Q: What does DFT (LDA) give for Li substituting for Pt in K3PtH5 (P4/mbm) (1 in 4) (remark: doubtful: it includes the strain energy of another functional's geometry)?
A: The substitution energy E_sub is 3.3 eV.

Task: estimate the hybrid DFT (HSE06) result for a substitutional molybdenum impurity at the chromium site in CrAl3 (I4/mmm) (substitution level 1/8).
Answer: average DOS within approximately ±0.4 eV of the Fermi level 0.215 states/eV per atom, spin polarization around the Fermi energy -8.24 %, total spin moment per cell 1.454 Bohr magnetons and largest local magnetic moment (spin contribution) 3.549 Bohr magnetons

Task: estimate the optPBE-vdW result for plutonium antimonide (Fm-3m).
Answer: total magnetic moment per atom 2.5 μ_B/atom
Experimentally, it has a net moment of 0.335 μB/atom (by magnetisation measurements).

Task: estimate the DFT (r2SCAN) result for the (100) Pd6SnTe2 surface (I4mm) (d_slab = 4.0 Å).
Answer: average DOS within approximately ±0.2 eV of the Fermi level 0.561 states/eV per atom

Q: What does DFT (r2SCAN) give for MnPdNiGa (I-4m2)?
A: The total magnetic moment per atom is 1.1 μ_B/atom.

Q: What does DFT (r2SCAN) give for the (110) Cu4Si surface (I4/m) (d_slab = 4.0 Å)?
A: The surface energy γ is 1.8 J m⁻².

Q: What does HSEsol give for a substitutional silver impurity at the nickel site in NiBiAsO5 (P-1) (substitution level 1/4)?
A: The theoretical largest Eg near the Fermi energy is 2.186 eV, the theoretical occupied-unoccupied gap is 2.186 eV, the total spin moment per cell is 7 Bohr magnetons and the largest local magnetic moment (spin contribution) is 1.751 Bohr magnetons.

Task: estimate the DFT-PBEsol result for Fe2Ni10AsP (I4/mmm).
Answer: total magnetic moment per atom 0.7 μ_B/atom

Task: estimate the DFT-PBEsol result for Co2Pt2Ni3 (C2/m).
Answer: average DOS within approximately ±0.2 eV of the Fermi level 1.055 states/eV per atom, spin polarization around the Fermi energy -67.01 %, Voigt–Reuss–Hill shear modulus 108.8 GPa, VRH-averaged elastic modulus E 284.4 GPa, largest local magnetic moment (spin contribution) 1.815 Bohr magnetons and Poisson's ratio (Hill) 0.306

Task: estimate the hybrid DFT (HSE06) result for a substitutional germanium impurity at the boron site in Sr3B2O6 (R-3c) (substitution level 1/8).
Answer: theoretical largest Eg near the Fermi energy 2.271 eV, theoretical occupied-unoccupied gap 2.063 eV, total spin moment per cell 1 Bohr magnetons and largest local magnetic moment (spin contribution) 0.116 Bohr magnetons

Q: What does r²SCAN+D3(BJ)-ATM give for the (010) BaCaSi surface (Pnma) (d_slab = 5.0 Å)?
A: The theoretical band gap Eg is 0.0 eV.

Task: estimate the HSE12 result for the (010) Ga2Ge2O7 surface (C2/m) (d_slab = 8.5 Å).
Answer: theoretical Eg^dir 5.224 eV

Q: What does hybrid DFT (HSE06) give for germanous oxide (Pca21)?
A: The theoretical band gap Eg is 2.7 eV.

Task: estimate the r²SCAN+D3(BJ) result for neutral oxygen in an interstitial position in Ti4MoSi3 (Cmmm) (32-site supercell, all Δμ = 0 relative to the elemental phases).
Answer: formation energy E_f -3.6 eV

Q: What does hybrid DFT (HSE06) give for the (100) Pd7In surface (I4/mmm) (d_slab = 5.9 Å)?
A: The average DOS within approximately ±0.2 eV of the Fermi level is 0.662 states/eV per atom.

Task: estimate the AM05 result for neutral rhodium on the germanium site in Ba2Rh5Ge4 (Fmmm) (33-atom supercell).
Answer: average DOS within approximately ±0.4 eV of the Fermi level 0.450 states/eV per atom

Q: What does hybrid DFT (HSE06) give for Sc3SnO (P4/mbm) (remark: doubtful: it includes the strain energy of another functional's geometry)?
A: The ΔEf is -1.6 eV atom⁻¹.

Q: What does r²SCAN+D3(BJ) give for a neutral selenium vacancy in C3Se2Cl4 (P21/m) (36-site supercell, all Δμ = 0 relative to the elemental phases)?
A: The formation energy E_f is 2.0 eV.

Q: What does DFT (r2SCAN) give for the (100) ZrCoSi surface (Pnma) (d_slab = 12.8 Å)?
A: The E_vac − EF is 4.8 eV.

Task: estimate the PBEsol+DMFT result for the (110) Mn8Co surface (I4/mmm) (d_slab = 10.4 Å).
Answer: largest screened d-shell local moment in the paramagnetic phase 2.973 Bohr magnetons and largest instantaneous d-shell moment m_inst 3.297 Bohr magnetons

Task: estimate the hybrid DFT (HSE06) result for Mg4Pt4ZnIn3 (P-43m).
Answer: V/N 21 Å³/atom

Task: estimate the r²SCAN+rVV10 result for the (10-10) surface of IrRh2CoAl4 (R-3m) (6.0 Å film).
Answer: E_vac − EF 4.6 eV

Task: estimate the r²SCAN+rVV10 result for a neutral Ni vacancy in LaNiRhSn2 (P4/nmm) (30-atom cell).
Answer: average DOS within approximately ±0.4 eV of the Fermi level 0.545 states/eV per atom

Q: What does DFT-PBEsol give for CaRuCuSi2 (I-4m2)?
A: The V/N is 16 Å³/atom.